First-principles data

Task: estimate the PBEsol result for Co<sub>5</sub>Pt<sub>3</sub>Si<sub>8</sub> in Cm.
Answer: density of states within about 0.4 eV of the Fermi energy 0.304 states/eV per atom

Experiment gives HfO2 (monoclinic, P21/c) a formation enthalpy of -1144.7 kJ/mol (298 K).
Q: What does PBE give for t-HfO<sub>2</sub> (remark: doubtful: it includes the strain energy of another functional's geometry)?
A: The formation energy is -3.57 eV atom⁻¹.

Task: estimate the PBE+D3(BJ) result for RbKH4N2 in Pm (-1.5% uniaxial strain along [100]).
Answer: average electron effective mass 0.41 mₑ

Q: What does PBEsol give for AlV2O4 in Fd-3m (started as Imma) (remark: not the ground state; doubtful)?
A: The formation energy is -2.42 eV atom⁻¹.

Task: estimate the PBEsol result for W2MoO9 in P-3m1 (+0.75% biaxial strain in the (0001) plane).
Answer: E<sub>strain</sub> 1.319 meV atom⁻¹ and average in-plane stress (tensile positive) 2.196 GPa

Task: estimate the PBE result for AlGa<sub>3</sub>P<sub>4</sub> in Cm.
Answer: reciprocal of the direction-averaged inverse hole effective mass 0.284 mₑ

Task: estimate the r2SCAN result for VK<sub>2</sub>Ge<sub>3</sub>O<sub>9</sub> in P6<sub>3</sub>/m.
Answer: largest atomic spin magnetic moment 0.980 μB

As measured, AlPO4 (phase not stated) has a density of 2618 kg/m³, or 2.618 g/cm³ (single crystal).
Q: What does PBE give for cristobalite-type AlPO4 in I-4?
A: The length of lattice vector a is 5.090 Å, the lattice constant c is 7.455 Å, the mass per unit volume is 2.096 g/cc and the mean nearest-neighbour (NN) spacing is 1.573 Å.

In the lab, unstrained CuPt (L1_1 (rhombohedral, ordered), R-3m) shows a = 2.7, c = 12.9 Å. In the lab, unstrained CuPt (rhombohedral mineral, R-3m) shows a density of 15.63 g/cm³ (calculated from X-ray cell).
Task: estimate the PBE result for L1₁-ordered CuPt (-1% uniaxial deformation along [0001]).
Answer: length of lattice vector a 2.748 Å, lattice constant c 12.83 Å, mass per unit volume 15.37 g/cc, mean nearest-neighbour (NN) spacing 2.662 Å, shortest Cu–neighbor distance in the first coordination shell 2.662 Å and largest Cu–ligand distance in the first coordination shell 2.748 Å

Q: What does PBE give for Sn<sub>2</sub>Cs<sub>2</sub>Cl<sub>3</sub>Br<sub>3</sub> in P-4m2 (+3.6% strain along the [100] axis, no transverse cell relaxation)?
A: The E<sub>strain</sub> is 5.920 meV atom⁻¹ and the σ (uniaxial, tension positive) is 1.334 GPa.

Task: estimate the LDA result for As<sub>2</sub>SeTe<sub>2</sub> in R3m (remark: doubtful: it includes the strain energy of another functional's geometry).
Answer: total energy with respect to the C2/m structure -55.09 meV atom⁻¹

Q: What does optB88-vdW give for CdNb in Pmma (+0.5% (001) biaxial strain)?
A: The density of states within about 0.2 eV of the Fermi energy is 0.834 states/eV per atom and the ⟨v<sub>F</sub>⟩ is 3.646 10⁵ m/s.

Q: What does r2SCAN give for Al<sub>3</sub>AsP<sub>2</sub> in P3m1?
A: The calculated E<sub>g</sub>^dir is 2.895 eV.

In the lab, unstrained PbMg2 (antifluorite, Fm-3m) shows a density of 5.1 g/cm³.
Q: What does PBEsol give for PbMg<sub>2</sub> in Fm-3m (-1% uniaxial deformation along [110])?
A: The mass per unit volume is 5.361 g/cc, the mean nearest-neighbour (NN) spacing is 2.946 Å, the shortest Mg–neighbor distance in the first coordination shell is 2.946 Å, the largest Mg–ligand distance in the first coordination shell is 2.959 Å and the mean lateral strain ε<sub>lat</sub> is 0.262 %.

Q: What does PBEsol give for monoclinic ZrO<sub>2</sub> (-1.5% (001) biaxial strain)?
A: The E<sub>strain</sub> is 6.696 meV atom⁻¹ and the average in-plane stress (tensile positive) is -6.080 GPa.

Q: What does optB88-vdW give for β-SrCN2 in R-3m?
A: The softest optical mode frequency at q = 0 (negative if unstable) is 213.6 1/cm.

Q: What does PBE+D3(BJ) give for orthorhombic tridymite (SiO<sub>2</sub>) in C222<sub>1</sub> (-2% (001) biaxial strain)?
A: The E<sub>strain</sub> is 2.863 meV atom⁻¹ and the average in-plane stress (tensile positive) is -1.707 GPa.

Task: estimate the PBE result for AlIn<sub>2</sub>ScO<sub>6</sub> in Cm.
Answer: average electron effective mass 0.31 mₑ

Q: What does LDA give for TaWSe<sub>3</sub>Te in P3m1?
A: The density of states within about 0.2 eV of the Fermi energy is 0.649 states/eV per atom.

Task: estimate the r2SCAN result for Pb2GeSiO8 in I-4.
Answer: formation energy -1.62 eV atom⁻¹

Task: estimate the r2SCAN result for Ir<sub>2</sub>NbTa in P4/mmm.
Answer: cell volume per atom 15.9 Å³/atom

In the lab, YSe (Fm-3m) shows a volume of 23.76 Å³/atom (diffraction).
Q: What does r2SCAN give for rock-salt YSe in Fm-3m?
A: The cell volume per atom is 23.9 Å³/atom.

Q: What does MACE-MPA-0 (machine-learned potential) give for Bi<sub>2</sub>YGa in P3m1?
A: The cell volume per atom is 38.3 Å³/atom.

Q: What does PBEsol give for wurtzite AlSb (+1.5% (0001) biaxial strain)?
A: The ε<sub>zz</sub> (z normal to the (0001) plane) is -0.713 %.